Simulation summary

formula & symmetry & system & functional & result & experiment \\
\hline
α-Li2IrO3 & C2/m & - & MS2 & calculated energy band gap 0.57 eV & band gap 0.34 eV (optical conductivity onset) \\
YNiIrGe2 & P4/nmm & - & r²SCAN & iridium electric field gradient (V_zz) 8.48 ×10²¹ V/m²; asymmetry parameter η of the Ir EFG tensor 0.00; absolute value of the nuclear quadrupole coupling constant of iridium 167 MHz; highest Ir NQR frequency 83.6 MHz & - \\
ScCoRhIn & F-43m & - & r²SCAN & antiferromagnetic ordering temperature 85 K; maximum magnon velocity 65 km/s & - \\
mackinawite (FeS) & P4/nmm & (001) slab, top layer S, then 2 Fe, from the bulk band edges & HSE06 & surface electron affinity (EA) 3.96 eV & - \\